{"formula": "omega-Nb", "xc": "GFN1-xTB (tight binding)", "cell volume per atom [Å3/atom]": 19.8, "experiment": "Nb (Im-3m): volume = 18.07 Å³/atom (diffraction)"}
{"formula": "Li2PtGa", "sg": "F-43m", "xc": "GGA-PBE", "cell volume per atom [Å3/atom]": 13.9, "experiment": "volume = 13.97 Å³/atom (diffraction)"}
{"formula": "BaO", "sg": "P4/nmm, no. 129", "xc": "r2SCAN+rVV10", "cell volume per atom [Å3/atom]": 19.7}
{"formula": "W2Nb2S7Se", "sg": "Pm, no. 6", "xc": "PBE+D3(BJ)", "cell volume per atom [Å3/atom]": 18.3}
{"formula": "SiC4", "sg": "R3m, no. 160", "xc": "MACE-MPA-0 (machine-learned potential)", "cell volume per atom [Å3/atom]": 7.6}
{"formula": "Mn4SeTe3", "sg": "P4mm", "xc": "PBE+D3(BJ)", "remark": "not the ground state", "cell volume per atom [Å3/atom]": 20.3}
{"formula": "NbRu3O8", "sg": "Cmmm", "case": "-1.5% uniaxial strain along [100]", "xc": "GGA-PBE", "cell volume per atom [Å3/atom]": 11.0}
{"formula": "Cr2Sc6CN", "sg": "Fm-3m, no. 225", "xc": "PET-OMat-S (machine-learned potential)", "cell volume per atom [Å3/atom]": 18.0}
{"formula": "Ni6BSi2", "sg": "P-62m, no. 189", "case": "uniaxial strain ∥ [0001]: +1.6%", "xc": "GGA-PBEsol", "cell volume per atom [Å3/atom]": 10.0, "experiment": "unstrained Ni6BSi2 (P-62m): volume = 10.38 Å³/atom (diffraction)"}
{"formula": "marcasite-type RuSb2", "sg": "Pnnm, no. 58", "case": "under biaxial strain of +1.5% in the (100) plane", "xc": "r²SCAN", "cell volume per atom [Å3/atom]": 21.9, "experiment": "unstrained RuSb2 (Pnnm): volume = 21.05 Å³/atom (diffraction)"}
{"formula": "CsO", "sg": "Immm", "case": "+1% biaxial strain in the (100) plane", "xc": "vdW-DF-C09", "cell volume per atom [Å3/atom]": 24.3, "experiment": "unstrained CsO (Immm): volume = 26.11 Å³/atom (diffraction)"}
{"formula": "Li2NaRbO2", "sg": "Pmn2_1, no. 31", "xc": "GGA-PBEsol", "cell volume per atom [Å3/atom]": 15.7}